Calculated properties

## Cs4Ag2CuAuTe4 (Imm2)
DFT-HSE06 results
E_form: -0.76 eV atom⁻¹

## BiTeI (C2/m, #12)
r2SCAN+D4 results
remark: doubtful: it includes the strain energy of another functional's geometry
E_form: -0.49 eV atom⁻¹
experiment: BiTeI (P3m1): formation enthalpy -82.58 kJ/mol (298 K, EMF data of Aliev and Babanly 2008)